Calculated properties

PW91 predicts that a (11-20)-oriented surface of LaYO3 [P3m1, No. 156] (thickness t = 7.6 Å) has an ionization potential (IP) of 4.0 eV.
GGA-PBE gives a (11-20)-oriented surface of In2PAs [P3m1, No. 156] (thickness t = 4.3 Å) an ionization potential (IP) of 5.4 eV.
GGA-PBE predicts that a (0001)-oriented surface of beta-Si3N4 (thickness t = 7.3 Å) has an ionization potential (IP) of 5.9 eV.
rev-vdW-DF2 gives a sheet of SnGeSe2 [Pmc2_1, No. 26] (number of layers: 3) (remark: doubtful) an ionization potential (IP) of 5.0 eV.
revPBE predicts that a (11-20)-oriented surface of greenockite (CdS) (thickness t = 6.3 Å) has an ionization potential (IP) of 6.0 eV. As measured, CdS (P63mc) has an ionisation energy of 7.21 eV.
GGA-PBE gives a (11-20)-oriented surface of ScAlN2 [P3m1, No. 156] (thickness t = 10.0 Å) an ionization potential (IP) of 4.0 eV.
GGA-PBEsol gives a (100)-oriented surface of rutile TiO2 (thickness t = 4.6 Å) an ionization potential (IP) of 8.0 eV. As measured, TiO2 (P42/mnm) has an ionisation energy of 7.67 eV (single crystal, (110) face, UPS work function plus XPS valence-band edge).
PBE0@PBE predicts that a (110)-oriented surface of SiTe2 [I-42d, No. 122] (thickness t = 20.0 Å) has an ionization potential (IP) of 6.2 eV.
DFT-LDA gives a sheet of 1T-HfSe2 [P-3m1] (1 layer) an ionization potential (IP) of 5.6 eV.
GGA-PBE predicts that a sheet of Sn3S4Se2 [C2/m, No. 12] (number of layers: 2) has an ionization potential (IP) of 6.1 eV.
PBE+D3(BJ) gives a (110)-oriented surface of chalcopyrite CuAlTe2 (thickness t = 8.5 Å) an ionization potential (IP) of 5.0 eV.
DFT-LDA gives the (010) surface of LiGaS2 [Pna21] (3.9 Å film) an ionization potential (IP) of 6.7 eV.